compound	symmetry	system	theory	remark	net magnetic moment μ [μB per atom]	measured
Tl2MnCl5Br	I4mm, no. 107	on the lattice of Cs2MnCl5Br	HSE	-	0.33	-
CaZrCo2	P4/mmm	-	rSCAN	-	0.28	-
Sm2O2S (samarium oxysulfide)	P-3m1, no. 164	-	mTASK	-	2.00	-
CrAu4	C2/m, no. 12	+4.5% biaxial strain in the (001) plane, other dimensions held	HISS	-	0.00	-
L21 TiCo2Al	-	+2% uniaxial strain along [110], other dimensions held	GGA-PBEsol	-	0.25	unstrained TiCo2Al (L2_1, Fm-3m): saturation moment per atom = 0.177 μB
FeCo2AlC	P4/mmm, no. 123	-2% biaxial strain in the (100) plane	LDA	-	0.01	-
MnInNO	Pmc21, no. 26	-	TASK	not the ground state	1.25	-
CoNiCuIn	Pmmm, no. 47	-	vdW-DF2	-	0.28	-
Heusler-type trimanganese silicide	-	-3.6% uniaxial strain along [001]	vdW-DF-cx	-	0.33	-
Rb4RuO4	C2/m, no. 12	-	vdW-DF-cx	-	0.22	-
FeCoSi2	P4/mmm, no. 123	-	BLYP	-	0.25	-
TiAg	Pmma, no. 51	+1.2% biaxial strain in the (010) plane	GGA-PBEsol	-	0.08	-
CaMnF6	R-3, no. 148	-4.5% uniaxial strain along [0001], other dimensions held	optB86b-vdW+U	-	0.38	-
Sr3CoO6	C2/m, no. 12	-	optB86b-vdW	-	0.30	-
stannite copper manganese tin sulfide	-	+1% biaxial strain in the (110) plane	GGA-PBEsol	-	0.60	unstrained Cu2MnSnS4 (I-42m): saturation moment per atom = 0.5875 μB (in a saturating field, 1.4 K, vibrating-sample magnetometry)
LiMn3S4F2	P-3m1	-1% uniaxial strain along [11-20]	r2SCAN+rVV10	-	1.20	-
Li3CeBi2	P-3m1, no. 164	-0.75% biaxial strain in the (10-10) plane	LDA	-	0.16	-
Ta5Co	Cmmm	-	HSEsol	-	0.13	-
MnCo3	Pm-3m	-	OFR2	-	1.66	Co0.75Mn0.25 (alloy, Fm-3m): saturation moment per atom = 0.5 μB (magnetisation)
D019 Ni3In	-	+4.5% biaxial strain in the (11-20) plane	N12	-	0.06	-
CePdBi	P63/mmc, no. 194	on the lattice of CePdSb	HSE	-	0.34	-
ZrTaFe2	P4/mmm, no. 123	-	GGA-PBEsol	-	0.25	-
Co3Al	Fm-3m	-	r²SCAN	-	1.22	-
TiMnIrNi	Pmmm, no. 47	-	GGA-PBEsol	not the ground state; doubtful: it relaxed to a cell whose proportions differ from the given one's by over 8%	0.63	-